DFT results

Crystal & Symmetry & Case & Method & Remark & Result & lab value \\
\hline
MgLa2NbO6 & R-3 & (11-20) surface, film thickness 5.7 Å & PBEsol & - & calculated electronic band gap 0.21 eV & - \\
Mg2MnGaN4 & Pmn21 & - & HSE06 & - & magnetic moment 0.25 Bohr magnetons per atom & - \\
Sc2CS & P63/mmc & (11-20) surface, 5.1 Å film & N12 & - & electron affinity (EA) 3.29 eV & - \\
HfCu2 & P6/mmm & Au substituting for Cu, 1 in 24 & optB88-vdW & - & mean density of states in a window of roughly ±0.4 eV centred on EF 0.551 states/eV per atom & - \\
TiSiNbGe3 & C2 & (100) surface, 6.4 Å film & HSE06 & - & calculated electronic band gap 0.00 eV & - \\
Sr2SnRuO6 & C2/m & - & MGGAC & - & mean density of states in a window of roughly ±0.4 eV centred on EF 0.289 states/eV per atom; spin polarization near the Fermi level -99.37 %; largest on-site spin moment 1.497 μ_B & - \\
wurtzite zinc telluride & P6_3mc & Na_Zn center, on 1 of 18 sublattice sites & HSE06 & - & calculated largest eigenvalue gap in the neighborhood of the Fermi level 2.133 eV; calculated HOMO-LUMO gap 0.000 eV & ZnTe (P63mc): band gap = 2.3 eV (nanostructure, micro-photoluminescence of single nanowires at room temperature) \\
keatite (silica) & - & Al_Si center (site 1 of 2), on 1 of 12 sublattice sites & revTPSS & doubtful: it includes the strain energy of another functional's geometry & energy of substitution 2.54 eV & - \\
WMoS3Se & Imm2 & neutral Mo vacancy (site 2 of 2), 24-atom cell & r²SCAN+D3(BJ) & - & mean radial shift ⟨Δr⟩ of the defect's first neighbours (negative if inward) 0.016 Å; largest atomic shift in the host crystal 0.055 Å & - \\
Cu2CdSiS2Se2 & Fmm2 & - & MACE-MPA-0 (machine-learned potential) & - & frequency of the lowest Γ-point optical mode (negative values denote imaginary frequencies) 47.33 cm-1 & - \\
YZrB4 & P6/mmm & (11-20) surface, film thickness 8.0 Å & HSE06 & - & mean density of states in a window of roughly ±0.2 eV centred on EF 0.319 states/eV per atom & - \\
Mg4ScZn5 & P4/mmm & neutral Zn_Sc center, supercell of 40 atoms & r²SCAN & - & mean density of states in a window of roughly ±0.4 eV centred on EF 0.351 states/eV per atom & - \\
defect chalcopyrite HgAl2S4 & - & neutral v_S center, supercell of 35 atoms & r²SCAN & - & mean radial shift ⟨Δr⟩ of the defect's first neighbours (negative if inward) -0.396 Å; largest atomic shift in the host crystal 1.451 Å & - \\
MgGa2HfO6 & R3 & - & SCAN & - & calculated largest eigenvalue gap in the neighborhood of the Fermi level 4.277 eV; calculated HOMO-LUMO gap 4.277 eV & - \\
Nb4V2CN5 & P3m1 & - & r²SCAN & - & a-axis length 2.933 Å; c-axis lattice parameter 16.21 Å & - \\
Ti5Te4 & I4/m & Br substituting for Te, 1 in 12 & r²SCAN & - & a-axis length 10.16 Å; c-axis lattice parameter 3.737 Å; average distance from the dopant site to its 6 nearest neighbors 2.741 Å; lattice volume change on a per-atom basis -1.187 % & - \\
BaFe2B2O7 & R32 & N_O center (2-fold site), on 1 of 28 sublattice sites & HSE06 & not the ground state; doubtful & calculated largest eigenvalue gap in the neighborhood of the Fermi level 1.841 eV; calculated HOMO-LUMO gap 1.841 eV; net spin magnetisation per cell 35 μ_B; largest on-site spin moment 4.178 μ_B & - \\
NbMo3S3Se5 & Cm & neutral Mo vacancy (next to 2 S and 4 Se), 24-atom cell & HSE06 & - & mean density of states in a window of roughly ±0.4 eV centred on EF 0.313 states/eV per atom & - \\
CaMg6La & P-6m2 & neutral Mg_La center, 48-atom supercell, elemental reference states & PET-MAD-S 1.6 (machine-learned potential) & - & ΔEf 0.64 eV & - \\
ordered PdIn0.5Al0.5 & P4/mmm & (110) surface, film thickness 17.3 Å & LDA & doubtful & electron work function 4.85 eV & - \\
Ba2VPO7 & Cm & neutral H_i center, supercell of 33 atoms & TASK & - & net spin magnetisation per cell 1 μ_B; largest on-site spin moment 1.042 μ_B & - \\
MgPtIn & I4mm & (100) surface, film thickness 8.7 Å & LDA & doubtful: it includes the strain energy of another functional's geometry & surface formation energy 1.37 J/m² & - \\
La2WMoC3 & Cm & (010) surface, 5.1 Å film & HISS & - & electron work function 2.77 eV & - \\
SiSSe & P21/c & sheet, 3 layers & LDA & - & IP 6.13 eV & - \\